Computed values

| compound | symmetry | system | lab value | theory | remark | result |
|---|---|---|---|---|---|---|
| DyRuSi | Pnma | lattice parameters set to DyCoSi values | - | DFT-PBE | - | mean distance to the nearest neighbour 2.562 Å; mean distance from the Ru site to its 4 nearest neighbours 2.430 Å |
| CsAuCuCl<sub>3</sub> | Ama2 | - | - | DFT-PBE | - | lowest optical phonon at the zone centre (negative if imaginary) 18.67 cm⁻¹ |
| Zr<sub>2</sub>TiGeO<sub>8</sub> | Cm | -1.2% equibiaxial strain in (010) | - | DFT (LDA) | doubtful | mean electron mass 7.98 m_e |
| Cd<sub>3</sub>Be<sub>3</sub>S<sub>5</sub>Se | P3m1 | +1% uniaxial strain parallel to [0001] | - | DFT-r2SCAN | - | lattice constant a 3.793 Å; lattice constant c 19.46 Å; density 4.134 g/cm³; mean distance to the nearest neighbour 2.250 Å; shortest distance from Be to its first shell of neighbours 2.065 Å; longest distance from Be to its first shell of neighbours 2.310 Å |
| perovskite potassium trifluoronickelate | - | - | - | RPBE | doubtful | lowest optical phonon at the zone centre (negative if imaginary) 135.8 cm⁻¹ |
| TiWCN | R3m | - | - | PET-OMAD-S (machine-learned potential) | - | shear modulus (Hill average) 167.6 GPa; Young's modulus (Hill average) 422.1 GPa; elastic constant C11 495.1 GPa; elastic constant C12 171.8 GPa; elastic constant C13 202.5 GPa; elastic constant C33 481.2 GPa |
| Na<sub>3</sub>PAs<sub>2</sub>Br<sub>2</sub> | Fmm2 | - | - | PBE+D4 | - | hole mass (harmonic mean over directions) 0.618 m_e |
| lithium manganese(II) phosphate | Pnma | -1.2% equibiaxial strain in (001) | unstrained LiMnPO4 (Pnma): ordered moment 4.29 μB (for Mn) | DFT-PBE | - | hole mass (harmonic mean over directions) 2.729 m_e; largest spin moment on one atom 4.522 μB; energy relative to the unstrained cell 2.167 meV/atom; mean in-plane stress, positive in tension -2.275 GPa |
| TaVS<sub>5</sub> | P2/m | external pressure of 6 GPa | - | r2SCAN+rVV10 | - | density of states within about 0.4 eV of the Fermi level 0.415 states/eV per atom |
| cinnabar (mercury(II) sulfide) | - | -0.75% equibiaxial strain in (10-10) | - | PET-MAD-S 1.6+D3(BJ) (machine-learned potential) | - | lowest optical phonon at the zone centre (negative if imaginary) 39.36 cm⁻¹ |
| TiTaRu<sub>2</sub> | P4/mmm | strained +4.5% in shear between [100] and [001] | - | DFT-PBE | - | density of states within about 0.2 eV of the Fermi level 0.772 states/eV per atom; mean Fermi velocity 3.224 10⁵ m/s; energy relative to the unstrained cell 8.473 meV/atom; shear stress 3.968 GPa |
| ScRu | Pm-3m | on the lattice of TiRu | - | RPBE | - | density of states within about 0.2 eV of the Fermi level 0.768 states/eV per atom; mean Fermi velocity 5.894 10⁵ m/s |
| MgPbZr<sub>2</sub>S<sub>6</sub> | Pmm2 | - | - | PET-MAD-S 1.6 (machine-learned potential) | - | energy of formation -1.36 eV/atom |
| Hf<sub>5</sub>CAs<sub>4</sub> | R-3m | - | - | DFT-PBE | doubtful: it includes the strain energy of another functional's geometry | energy of formation -0.87 eV/atom |
| manganese silicon nitride | Pna2<sub>1</sub> | opposite spins on successive (001) layers | MnSiN2 (β-NaFeO2 type, Pna21): density 4.22 g/cm³ (directly measured, not X-ray) | DFT-r2SCAN | - | density 4.274 g/cm³; mean distance to the nearest neighbour 1.832 Å |
| AuScO<sub>2</sub> | P6<sub>3</sub>/mmc | -1.5% equibiaxial strain in (0001) | - | GLLB-SC | - | mean electron mass 0.64 m_e |
| Zr<sub>3</sub>MoC<sub>4</sub> | C2/m | +4.5% uniaxial strain parallel to [001] | - | DFT-PBEsol | - | density of states within about 0.2 eV of the Fermi level 0.365 states/eV per atom; energy relative to the unstrained cell 29.89 meV/atom; uniaxial stress, positive in tension 17.59 GPa |
| Cu<sub>2</sub>GaAlO<sub>4</sub> | P2/m | external pressure of 5 GPa | - | DFT-PBE | doubtful | hole mass (harmonic mean over directions) 1.067 m_e |
| HfSeTe | - | sheet, +4.8% biaxial strain in its plane | - | DFT-PBE | - | lowest optical phonon at the zone centre (negative if imaginary) 72.79 cm⁻¹ |
| Pt5SnSi | P4/mmm | - | - | DFT-PBEsol | - | density of states within about 0.2 eV of the Fermi level 0.146 states/eV per atom |
| barium ferroniobate | P4/mmm | - | - | DFT-PBEsol | - | elastic constant C12 93.06 GPa; elastic constant C13 90.36 GPa; elastic constant C33 166.1 GPa; elastic constant C44 96.68 GPa; Poisson's ratio (Hill average) 0.238; longitudinal speed of sound in a polycrystal 6.320 km/s |
| CoIr<sub>2</sub>Si<sub>6</sub> | P-3m1 | -2% uniaxial strain parallel to [1-100] | - | vdW-DF | - | density of states within about 0.2 eV of the Fermi level 0.333 states/eV per atom |
| MgCd<sub>2</sub>ZnO<sub>4</sub> | P3m1 | -0.5% equibiaxial strain in (11-20) | - | DFT-PBE | - | hole mass (harmonic mean over directions) 0.336 m_e; energy relative to the unstrained cell 0.369 meV/atom; mean in-plane stress, positive in tension -0.706 GPa |
| Zn<sub>4</sub>PTe<sub>2</sub>Br | Pmm2 | - | - | PET-MAD-S 1.6 (machine-learned potential) | - | volume 26.4 Å³/atom |
| dolomite CaMgC<sub>2</sub>O<sub>6</sub> | - | -3.6% equibiaxial strain in (0001), other strain components zero | - | HSE06@PBE | - | theoretical smallest direct gap 7.711 eV |
| CsVI3 | P63/mmc | spins ferromagnetic | - | revPBE | doubtful: it includes the strain energy of another functional's geometry | energy of formation -0.97 eV/atom |
| TiTa<sub>2</sub>IrCo<sub>8</sub> | Cm | +1% equibiaxial strain in (001) | - | DFT-PBE | - | volume 12.4 Å³/atom |
| Eu<sub>2</sub>Ir<sub>3</sub>Pb<sub>5</sub> | Cmc2<sub>1</sub> | - | - | PBE+U | - | theoretical gap between filled and empty bands at the mesh's k-points, which can be wider than the band gap (0 if under 0.1 eV) 0.00 eV |
| Cd<sub>5</sub>HgSe<sub>5</sub>Te | P3m1 | - | - | PET-OMat-S (machine-learned potential) | - | lowest optical phonon at the zone centre (negative if imaginary) 18.48 cm⁻¹ |
| Fe<sub>6</sub>CoNi | Amm2 | - | - | DFT-PBE | - | net moment 2.17 μB/atom |
| Ni | Fm-3m | - | ordered moment 0.62 μB (for Ni, neutron scattering) | DFT (LDA) | - | density of states at the Fermi level 1.762 states/eV per atom; mean Fermi velocity 2.825 10⁵ m/s; spin polarisation near the Fermi level -80.62 %; largest spin moment on one atom 0.593 μB |
| zinc tin trioxide | C2/m | -3% uniaxial strain parallel to [001] | - | rigid-ion Morse (force field) | - | energy relative to the unstrained cell 4.092 meV/atom; uniaxial stress, positive in tension -3.501 GPa |